First-principles data

Compound & Space group & Case & experimental value & Theory & Calculated E_gap [eV] \\
\hline
orthorhombic S & Pmma, no. 51 & - & S (Fddd): band gap 2.6 eV (300 K) & LDA & 0.0 \\
orthorhombic Y3In5N8 & Cmm2, no. 35 & biaxially strained by +2.4% in the (001) plane & - & HSE06@PBE & 1.7 \\
L12 LaSn3 & Pm-3m & +1.5% uniaxial strain along [001] & unstrained LaSn3 (Pm-3m): band gap 0 eV (a metal, no gap) & LDA & 0.0 \\
tetragonal BiGaO3 & I4/mcm, no. 140 & under an applied pressure of 9 GPa & - & PBE & 1.4 \\
rhombohedral CaLa2TiO6 & R-3, no. 148 & - & - & r2SCAN0 & 5.9 \\
BeCdSi2P4 & I-4 & - & - & HSE06@PBE & 2.1 \\
Ag3AsS3 & C2/c & -3% uniaxial strain along [001], other dimensions held & unstrained Ag3AsS3 (R3c): band gap 2.0 eV (approximate) & PBE+D3 & 1.6 \\
NaInS2 & R-3m & - & band gap 2.3 eV & PBE & 1.8 \\
LaH2 & Fm-3m & on the lattice of LuH2 & - & WC & 0.0 \\
RbOs2O6 & Fd-3m & -2.25% biaxial strain in the (001) plane & unstrained RbOs2O6 (Fd-3m): band gap 0 eV (a metal, no gap) & PBEsol & 0.0 \\
hexagonal HfSiC2 & P63mc, no. 186 & - & - & PBE & 1.0 \\
rhombohedral Hg4As & R-3m, no. 166 & - & - & r2SCAN & 0.0 \\